When a thin film exposing the (11-20) face of AuBaGe (about 9 Å thick (on the ordered crystal's own axes)) is calculated with GGA-PBEsol, the lattice constant a is 4.829 Å, the lattice constant b is 7.661 Å, the mean distance to the nearest neighbour is 2.791 Å and the height between the outermost atoms is 6.917 Å.

We ran r²SCAN on CuAu14Ge (Amm2, no. 38) and found that its lattice constant a is 9.476 Å, its lattice constant b is 6.099 Å and its lattice constant c is 9.554 Å.

We ran r²SCAN on Sc2PBi (R3m, no. 160) and found that its lattice constant a is 3.815 Å and its lattice constant c is 21.55 Å.

When InScYN3 (Imm2, no. 44) is calculated with GGA-PBEsol, the lattice constant a is 3.310 Å, the lattice constant b is 4.694 Å and the lattice constant c is 9.823 Å.

When Y_La in La3CSb (Pm-3m, no. 221) (1 in 24) is calculated with r²SCAN, the lattice constant a is 5.174 Å, the mean distance from the doped site to its 2 nearest neighbours is 2.440 Å and the change in volume per atom is -0.733 %.

We ran r²SCAN on Pd6HfSc (P4/mmm, no. 123) and found that its lattice constant a is 3.978 Å, its lattice constant c is 7.962 Å, its density is 11.36 g/cm³, its mean distance to the nearest neighbour is 2.801 Å and its mean distance from Pd to its 12 nearest neighbours is 2.813 Å.

We ran GGA-PBEsol on delafossite copper(I) gallium oxide and found that its lattice constant a is 2.970 Å and its lattice constant c is 17.11 Å. Experiment gives CuGaO2 (R-3m) a = 2.97, c = 17.17 Å (3-layer polytype, powder).

We ran r²SCAN on Sn_Cr in L12 Pt3Cr (1 in 8) and found that its lattice constant a is 3.913 Å, its mean distance from the doped site to its 12 nearest neighbours is 2.810 Å and its change in volume per atom is 1.505 %.